Task: estimate the r2SCAN meta-GGA result for TiMoCN (space group R3m, rhombohedral) (remark: doubtful: it includes the strain energy of another functional's geometry).
Answer: heat of formation -0.88 eV atom⁻¹

Q: What does DFT-LDA give for Be2Ir4GaAl (space group R-3m, rhombohedral) (remark: doubtful: it includes the strain energy of another functional's geometry)?
A: The heat of formation is -0.60 eV atom⁻¹.

Task: estimate the SCAN result for Au2PdNiSi4 (space group Pm, monoclinic) (remark: doubtful: it includes the strain energy of another functional's geometry).
Answer: heat of formation -0.21 eV atom⁻¹

Task: estimate the GGA-PBE result for HgPbS2 (space group P-6m2, hexagonal) (remark: doubtful: it includes the strain energy of another functional's geometry).
Answer: heat of formation -0.16 eV atom⁻¹

Task: estimate the PET-OMat-S (machine-learned potential) result for Ti2NbN3 (space group P-3m1, trigonal).
Answer: heat of formation -1.50 eV atom⁻¹

Q: What does optB88-vdW give for SnTi2MoS8 (space group P3m1, trigonal)?
A: The heat of formation is -1.06 eV atom⁻¹.

Task: estimate the WC result for HfZr2GeO8 (space group Amm2, orthorhombic) (remark: doubtful: it includes the strain energy of another functional's geometry).
Answer: heat of formation -3.03 eV atom⁻¹

Task: estimate the vdW-DF-C09 result for BiSbO4 (bismuth antimonate) (space group P-4m2, tetragonal) (remark: doubtful: it includes the strain energy of another functional's geometry).
Answer: heat of formation -1.19 eV atom⁻¹

Task: estimate the PET-OMat-S (machine-learned potential) result for In2Te2S (space group R3m, rhombohedral) (remark: doubtful: it includes the strain energy of another functional's geometry).
Answer: heat of formation -0.28 eV atom⁻¹

Q: What does PET-OMat-S (machine-learned potential) give for Ag3Zn3Si2 (space group Pmm2, orthorhombic) (remark: doubtful: it relaxed to a cell whose proportions differ from the given one's by over 8%)?
A: The heat of formation is 0.17 eV atom⁻¹.

Task: estimate the PBE+D3(BJ) result for AsSbSe3 (space group R3m, rhombohedral).
Answer: heat of formation -0.19 eV atom⁻¹

Q: What does PET-OMat-S (machine-learned potential) give for LaY3Al8 (space group C2/m, monoclinic)?
A: The heat of formation is -0.53 eV atom⁻¹.

Q: What does DFT-LDA give for ZrSn3O8 (space group P3m1, trigonal) (remark: doubtful: it includes the strain energy of another functional's geometry)?
A: The heat of formation is -1.94 eV atom⁻¹.

Task: estimate the DFT-LDA result for Y2Sc4InN7 (space group R3m, rhombohedral) (remark: doubtful: it includes the strain energy of another functional's geometry).
Answer: heat of formation -1.93 eV atom⁻¹

Q: What does r2SCAN meta-GGA give for FeCo2Ni (space group P-6m2, hexagonal) (remark: doubtful: it includes the strain energy of another functional's geometry)?
A: The heat of formation is 0.03 eV atom⁻¹.

Task: estimate the r²SCAN+D3(BJ) result for BiSbSe3 (space group Cm, monoclinic) (remark: doubtful: it includes the strain energy of another functional's geometry).
Answer: heat of formation -0.31 eV atom⁻¹

Q: What does PET-OMat-S (machine-learned potential) give for Ga8P7Sb (space group Cm)?
A: The heat of formation is -0.35 eV atom⁻¹.

Task: estimate the PBE+D3(BJ) result for Hg2Ga2Se3Te (space group P3m1, trigonal).
Answer: heat of formation -0.16 eV atom⁻¹

Q: What does PBE+U give for Sr2MnO3 (space group C2/c, monoclinic)?
A: The heat of formation is -2.67 eV atom⁻¹.

Q: What does SevenNet-0 (machine-learned potential) give for AlAsS4 (space group Cmmm, orthorhombic) (remark: doubtful: it relaxed to a cell whose proportions differ from the given one's by over 8%)?
A: The heat of formation is -0.24 eV atom⁻¹.

Q: What does SevenNet-l3i5 (machine-learned potential) give for InGaZnO4 (IGZO) (space group R3m, rhombohedral)?
A: The heat of formation is -1.64 eV atom⁻¹.

Task: estimate the r2SCAN meta-GGA result for YTaO4 (yttrium tantalate) (space group I-4m2, tetragonal) (remark: doubtful: it includes the strain energy of another functional's geometry).
Answer: heat of formation -3.49 eV atom⁻¹
Measurements on YTaO4 (M' monoclinic, P2/c) find a formation enthalpy of -2067 kJ/mol (powder, 298 K, oxide melt solution calorimetry with literature oxide enthalpies).

Task: estimate the r2SCAN meta-GGA result for LaYCu2Sb4 (space group P4mm, tetragonal).
Answer: heat of formation -0.77 eV atom⁻¹

Q: What does PET-MAD-S 1.6 (machine-learned potential) give for CdB4Sn (space group Pmmm, orthorhombic) (remark: doubtful: it relaxed to a cell whose proportions differ from the given one's by over 8%)?
A: The heat of formation is 0.54 eV atom⁻¹.

Q: What does GGA-PBEsol give for Hg3PO4I (space group P213, cubic)?
A: The heat of formation is -1.12 eV atom⁻¹.

Q: What does SevenNet-l3i5 (machine-learned potential) give for Pb2OFCl (space group Cmme, orthorhombic)?
A: The heat of formation is -1.61 eV atom⁻¹.

Q: What does GGA-PBE give for ErCrSb3 (space group Pbcm, orthorhombic)?
A: The heat of formation is -0.39 eV atom⁻¹.

Q: What does DFT-LDA give for Al3NPAs (space group P3m1)?
A: The heat of formation is -0.62 eV atom⁻¹.

Task: estimate the GGA-PBEsol result for ordered Sc0.75Ga0.25N (space group C2/m, monoclinic).
Answer: heat of formation -1.55 eV atom⁻¹

Task: estimate the GGA-PBE result for PdNiGe2 (space group Pmn21, orthorhombic) (remark: doubtful: it includes the strain energy of another functional's geometry).
Answer: heat of formation -0.32 eV atom⁻¹

Task: estimate the GGA-PBEsol result for 6H-silicon carbide (initially P63mc, polymorph 2).
Answer: heat of formation -0.26 eV atom⁻¹
In experiments on it, the formation enthalpy is -65.2 kJ/mol (6H, 298 K).

Task: estimate the PET-MAD-S 1.6+D3(BJ) (machine-learned potential) result for ordered Ta0.5Nb0.5P (space group Imm2, orthorhombic).
Answer: heat of formation -1.11 eV atom⁻¹